compound  symmetry  case  functional  V/N [Å³ per atom]  experiment
RbBiSTe  R3m  -  GGA-PBEsol  33  -
Ti2Ag  I4/mmm  -2% uniaxial strain along [100]  r²SCAN  17  -
BaBiPO6  P312  -  r²SCAN  15  -
MoCuNi₂  I4̄m2  -  MACE-MPA-0 (machine-learned potential)  12  -
MnTe  Cmc2₁  uniaxial strain ε = +2.4% along [100]  MACE-MPA-0 (machine-learned potential)  34  unstrained MnTe (P63/mmc): volume 26.62 Å³/atom (diffraction)
ordered PdIn₀.₅Al₀.₅  P6₃/mmc  -  GGA-PBEsol  17  -
Zn₂SiO₄  P3̄m1  -  SOGGA  11  Zn2SiO4 (R-3): volume 12.52 Å³/atom (diffraction)
CoMn  Pm3̄m  -  SCAN+rVV10  11  -
Zr4Hf4SiGe3  I4mm  -  r²SCAN  20  -
Pb₃Bi₂Se₆  R3̄m  -  rVV10  30  -
Zr₃CN₂  Cm  -  r²SCAN  13  -
cubic KBH₄  F4̄3m  -  WC  12  KBH4 (P42/nmc): volume 12.01 Å³/atom (diffraction)
CaGeTe2  P1  -  GGA-PBEsol  29  -
ordered In₀.₅Al₀.₂₅Ga₀.₂₅As₀.₅Sb₀.₅  Pm  (001) in-plane biaxial strain of -3%  GGA-PBEsol  27  -
Ba₂CdAl₂O₆  C2/m  -  r2SCAN+D3(BJ)-ATM  16  -
In  I4/mmm  (100) in-plane biaxial strain of +1.5%  r2SCAN+SOC  27  unstrained In (I4/mmm): volume 26.14 Å³/atom (diffraction)